Q: What does DFT-PBEsol give for Al5GaAs6 in P3m1?
A: The theoretical bandgap energy is 1.27 eV.

Q: What does HSE12s give for Cd3PClI2 in Pm?
A: The theoretical bandgap energy is 2.05 eV.

Task: estimate the evGW@r2SCAN result for SiBr2Cl in C2/m (P = 0.5 GPa).
Answer: theoretical bandgap energy 7.60 eV

Q: What does DFT-r2SCAN give for Al2InN3 in I-4m2?
A: The theoretical bandgap energy is 2.22 eV.

Task: estimate the DD-RSH-CAM result for ZnTe ([001], [110] shear strain component = +4.5%).
Answer: theoretical bandgap energy 2.24 eV
Experiment gives unstrained ZnTe (sphalerite, F-43m) a band gap of 2.25 eV (at Γ).

Task: estimate the HISS result for ordered Hf0.5Zr0.5SnS4 in Cm.
Answer: theoretical bandgap energy 2.28 eV

Task: estimate the DFT (LDA) result for ZrSn2S3Se3 in P3m1 (P = 1 GPa).
Answer: theoretical bandgap energy 0.49 eV

Task: estimate the optB88-vdW result for MgGeN2 in R3m (+3% biaxial strain in the (10-10) plane, other dimensions held) (remark: doubtful: the gap is so narrow that the bands may be crossed or inverted).
Answer: theoretical bandgap energy 0.05 eV
When MgGeN2 (Pna21) is measured, the band gap is 4.28 eV (film, optical transmittance).

Q: What does GW (G0W0@r2SCAN) give for InGa3NP2As in Pmm2 (-1.5% biaxial strain in the (001) plane)?
A: The theoretical bandgap energy is 0.59 eV.

Q: What does r2SCAN+rVV10 give for TiZn2O4 in Imma?
A: The theoretical bandgap energy is 1.84 eV.
In the lab, TiZn2O4 (cubic inverse spinel, Fd-3m) shows an optical gap of 3.56 eV (direct Tauc plot, phase assigned within multiphase powder, diffuse reflectance Tauc plot).

Task: estimate the OFR2 result for ZnPdLaGe2 in I-4m2.
Answer: theoretical bandgap energy 0.00 eV

Q: What does DFT-PBEsol give for Zn2Pt4Sc2PrLa in C222?
A: The theoretical bandgap energy is 0.00 eV.

Task: estimate the HSE06+D3(BJ) result for Pd3TeS5 in Cm.
Answer: theoretical bandgap energy 0.00 eV

Q: What does DFT-HSE06 give for InCu4Sr in F-43m?
A: The theoretical bandgap energy is 0.00 eV.

Q: What does DFT (LDA) give for IrCu4Al5 in P4/m?
A: The theoretical bandgap energy is 0.00 eV.

Q: What does DFT-HSE06 give for AuAgCs6O2 in P-6m2?
A: The theoretical bandgap energy is 2.29 eV.

Q: What does DD-RSH-CAM give for GaKGeS4 in I-4?
A: The theoretical bandgap energy is 4.85 eV.

Q: What does DFT-HSE06 give for ordered LiCd0.5Zn0.5Sb in R3m?
A: The theoretical bandgap energy is 1.08 eV.

Q: What does DFT-HSE06 give for ordered LiSrP0.5Sb0.5 in P-6m2?
A: The theoretical bandgap energy is 1.58 eV.

Task: estimate the DFT-PBEsol result for Zr4Sn3HfP2 in Fmmm.
Answer: theoretical bandgap energy 0.00 eV

Q: What does DFT (LDA) give for Ti4CO in P2/m?
A: The theoretical bandgap energy is 0.00 eV.

Q: What does DFT-HSE06 give for BaMnSnSb in Cmcm?
A: The theoretical bandgap energy is 0.00 eV.

Q: What does mBJ give for FeRuP4 in P2/m?
A: The theoretical bandgap energy is 0.58 eV.

Task: estimate the HSE06+D3(BJ) result for 4H-SnS2 (P = 4 GPa).
Answer: theoretical bandgap energy 1.76 eV
In experiments on SnS2 (4-layer polytype, P63mc) at ambient pressure, the band gap is 2.22 eV (optical absorption).

Task: estimate the DFT-r2SCAN result for MoB3 in R-3m (+2.4% biaxial strain in (0001), no Poisson relaxation).
Answer: theoretical bandgap energy 0.00 eV

Q: What does r2SCANh give for Sr2OIBr in Ima2 (-1.5% biaxial strain in the (100) plane)?
A: The theoretical bandgap energy is 4.87 eV.

Q: What does DFT-HSE06 give for Mo2HfTaP4 in Amm2 (same cell size and shape as TaNbMo2P4)?
A: The theoretical bandgap energy is 0.00 eV.

Task: estimate the DFT-r2SCAN result for AuGeSiP3 in Cm (on the lattice of AgGeSiP3).
Answer: theoretical bandgap energy 0.00 eV

Task: estimate the DD-RSH-CAM result for ScAlCO in P63mc (-0.8% uniaxial strain along [1-100]).
Answer: theoretical bandgap energy 2.38 eV

Q: What does DD-RSH-CAM give for Zn2HgBeMg2Te3S3 in P1?
A: The theoretical bandgap energy is 2.48 eV.

Q: What does SCAN give for TaZrCo4Si4 in Cmmm?
A: The theoretical bandgap energy is 0.00 eV.

Task: estimate the GW (G0W0@PBEsol) result for In2O3 in C2/m (on the lattice of Sc2O3).
Answer: theoretical bandgap energy 2.39 eV
In experiments on unstrained In2O3 (cubic bixbyite, Ia-3), the band gap is 2.7 eV (single crystal, photoemission).